α-molybdenum monoboride, biaxial ε∥ = +1.6%, (100) plane by MACE-MPA-0 (machine-learned potential) → energy relative to the unstrained cell 10.46 meV/atom, mean in-plane stress, positive in tension 9.895 GPa
Zn2Al in Cmmm by GGA-PBEsol → density of states within about 0.2 eV of the Fermi level 0.293 states/eV per atom
EuGe2-type barium silicide, -1.2% uniaxial deformation along [0001] by PET-OMat-S (machine-learned potential) → volume 25.6 Å³ per atom; vs observed: unstrained BaSi2 (P-3m1): volume = 25.20 Å³/atom (diffraction)
MgCdZn2S4 in I-4 by HSE → calculated band gap 3.22 eV
Ga2Al2AsSb3 in P3m1, biaxial ε∥ = +2%, (11-20) plane by vdW-DF3-opt2 → volume 28.7 Å³ per atom
Au4Se4Br3Cl in P1 by HSE06+D3(BJ) (remark: doubtful) → hole mass (harmonic mean over directions) 1.210 m_e
Rh2Pt in Immm by r2SCAN+D3(BJ)-ATM → volume 14.2 Å³ per atom
Au2ZnSnSTe3 in Cm by HISS (remark: doubtful) → calculated smallest direct gap 0.213 eV
ordered NbW0.5Mo0.5 in Cmm2 by MACE-MPA-0 (machine-learned potential) → volume 17.0 Å³ per atom
TiAlO3 in R-3 by r2SCAN+rVV10 → density of states within about 0.2 eV of the Fermi level 0.386 states/eV per atom, spin polarisation near the Fermi level 100 %, largest spin moment on one atom 0.726 μB
trizirconium tetranitride in R-3m, biaxial ε∥ = +1.6%, (0001) plane by GW (G₀W₀@HSE06) → calculated smallest direct gap 1.737 eV; vs observed: unstrained Zr3N4 (cubic Th3P4 type, I-43d): band gap = 1.6 eV (direct; spectroscopy combined with theory, soft X-ray spectroscopy)
ZrIrGa5 in P4/mmm by r²SCAN → volume 17.0 Å³ per atom
Ag4Zn2InGa in Cmmm, +1.5% uniaxial deformation along [001] by r²SCAN → lattice constant a 5.833 Å, lattice constant b 7.808 Å, lattice constant c 6.006 Å, density 9.068 g/cm³, mean distance to the nearest neighbour 2.850 Å, shortest distance from Zn to its first shell of neighbours 2.838 Å
WMoSn in I4/mmm, at 3 GPa by r²SCAN → density of states within about 0.2 eV of the Fermi level 0.279 states/eV per atom
ordered Sn0.25Si0.5Ge0.25 in Imm2 by HSE → energy of mixing from SnSi3 and SnGe3 in the Imm2 structure 11.95 meV/atom
InGa3P3As in R3m, biaxial ε∥ = -0.5%, (0001) plane by r²SCAN → volume 22.0 Å³ per atom